GeBi2S2Te2 (Imm2) was studied in PBE, where its formation energy equals -0.13 eV/atom. Within PBE0@PBE, hafnium zirconium oxide (HfZr3O8) (P-4m2) (+6.75% shear strain between [001] and [110]) is found to have a calculated band gap of 6.89 eV. WTi3O8 (P2/m) (at 7.5 GPa) was studied in PBEsol, where its longest distance from Ti to its first shell of neighbours equals 1.982 Å and its change in volume equals -2.937 %. Within MACE-MPA-0 (machine-learned potential), Ni6PSn2 (P-62m) is found to have a volume of 13.4 Å³/atom. Cs3TaO8 (I-42m) (+1.5% biaxial strain in the (110) plane) was studied in LDA, where its calculated band gap equals 3.35 eV. CuSn3O4 (P4mm) was studied in rev-vdW-DF2, where its volume equals 16.7 Å³/atom. An isolated sheet of AsPSe2Te (+1.5% uniaxial strain in its plane, at right angles to a shortest lattice vector) was studied in PBE, where its lattice constant a equals 3.779 Å, its lattice constant b equals 10.06 Å, its mean distance to the nearest neighbour equals 2.507 Å, its height between the outermost atoms equals 5.524 Å, its shortest distance from Te to its first shell of neighbours equals 2.639 Å and its longest distance from Te to its first shell of neighbours equals 2.804 Å. Cd6S3SeTe2 (P3m1) was studied in Stillinger-Weber (force field), where its bulk modulus equals 51 GPa. InAlSe3 (R-3c) was studied in MACE-MPA-0 (machine-learned potential), where its volume equals 23.5 Å³/atom. rock-salt strontium telluride was studied in PBE (remark: without LO-TO splitting), where its highest zone-center phonon equals 111 cm-1. wurtzite mercury telluride (P63mc) (started as wurtzite) was studied in B3LYP, where its calculated smallest direct gap equals 0.504 eV. Measurements on HgTe (F-43m) find a band gap of 0 eV (a semimetal, at an unstated temperature). Within PBEsol, MoRe6Co intermetallic (P-6m2) (+3% biaxial strain in the (11-20) plane) is found to have a volume of 14.6 Å³/atom. Within PBE, Nb2TiRuO8 (P2/m) is found to have a density of states within about 0.4 eV of the Fermi level of 0.372 states/eV per atom, a spin polarisation near the Fermi level of -17.83 % and a largest spin moment on one atom of 0.463 μB. MgCdZnS3 (P3m1) was studied in PBE, where its elastic constant C13 equals 38.65 GPa, its elastic constant C33 equals 105.4 GPa, its elastic constant C44 equals 17.99 GPa, its Poisson's ratio (Hill average) equals 0.338, its longitudinal speed of sound in a polycrystal equals 4.921 km/s and its transverse speed of sound in a polycrystal equals 2.437 km/s. potassium lanthanum titanium oxide (KLaTi2O6) (Amm2) (+2% uniaxial strain along [100]) was studied in PBEsol, where its longest distance from K to its first shell of neighbours equals 2.900 Å and its mean transverse strain equals -0.587 %. Within r2SCAN, N8Si5Zr (R-3m) (on the lattice of GeSi5N8) is found to have a calculated smallest direct gap of 2.053 eV. CdSnSSe (P4/mmm) (at 3 GPa) was studied in PBE, where its change in volume equals -4.580 %. NaTlSb2Te4 (C2/m) was studied in PET-OMAD-S (machine-learned potential), where its bulk modulus equals 32 GPa. Within PBEsol, an isolated sheet of zirconium tin sulfide (ZrSnS4) (remark: doubtful: the gap is so narrow that the bands may be inverted) is found to have an electron effective mass of 0.38 m_e. thallium gallium phosphide (TlGa2P3) (I-4m2) was studied in PET-OMat-S (machine-learned potential) (remark: without LO-TO splitting), where its highest zone-center phonon equals 336 cm-1. Within r2SCAN, AgAuF4 (I4/mcm) (remark: doubtful) is found to have a lattice constant c of 10.77 Å and a mean distance to the nearest neighbour of 2.049 Å. When AgAuF4 (I4/mcm) is measured, a = 5.791, c = 10.817 Å (diffraction). Al5N2P3 (Imm2) was studied in PBEsol, where its density equals 2.721 g/cm³, its mean distance to the nearest neighbour equals 2.076 Å, its lattice constant a equals 3.512 Å, its lattice constant b equals 18.39 Å, its lattice constant c equals 4.835 Å and its mean distance from the Al site to its first shell of neighbours equals 2.087 Å. hafnium titanium nitride (Hf3TiN4) (Pm-3m) was studied in r2SCAN, where its Poisson's ratio (Hill average) equals 0.242, its longitudinal speed of sound in a polycrystal equals 6.644 km/s, its transverse speed of sound in a polycrystal equals 3.876 km/s and its elastic Debye temperature equals 574.0 K. C14 Mn2Ta was studied in r2SCAN (remark: doubtful: it includes the strain energy of another functional's geometry), where its formation energy equals 0.00 eV/atom. Measurements on Mn2Ta (P63/mmc) find a formation enthalpy of -0.15 eV per atom (give or take 0.026, by direct synthesis calorimetry). Within MACE-MPA-0 (machine-learned potential), iridium oxide (P42/mnm) (+1.5% biaxial strain in the (110) plane) is found to have a lowest optical phonon at the zone centre (negative if imaginary) of 146.3 cm⁻¹. Within GFN1-xTB (tight binding), tungsten titanium selenide (WTiSe4) (P-6m2) (remark: without LO-TO splitting) is found to have a highest zone-center phonon of 297 cm-1. scandium cadmium tin oxide (Sc2CdSnO6) (P-6m2) was studied in PBEsol, where its lattice constant a equals 3.528 Å, its lattice constant c equals 12.20 Å, its density equals 5.264 g/cm³ and its mean distance to the nearest neighbour equals 2.047 Å. Within PBE, double perovskite barium lutetium tantalate is found to have a calculated band gap of 3.38 eV. Within PBE+U, Na4Cu3NiF12 (Im-3m) is found to have a magnetic moment of 0.05 μB/atom. Within PBE, lithium carbonate (C2/m) is found to have a volume of 9.1 Å³/atom. Experiment gives Li2CO3 (C2/c) a volume of 9.73 Å³/atom (diffraction). CHf2S (P63/mmc) (on the lattice of Nb2SC) was studied in LDA, where its calculated band gap equals 0.00 eV. Within SevenNet-l3i5 (machine-learned potential), HfZrGe2O8 (I-4m2) (-3% biaxial strain in the (001) plane) is found to have a volume of 11.5 Å³/atom.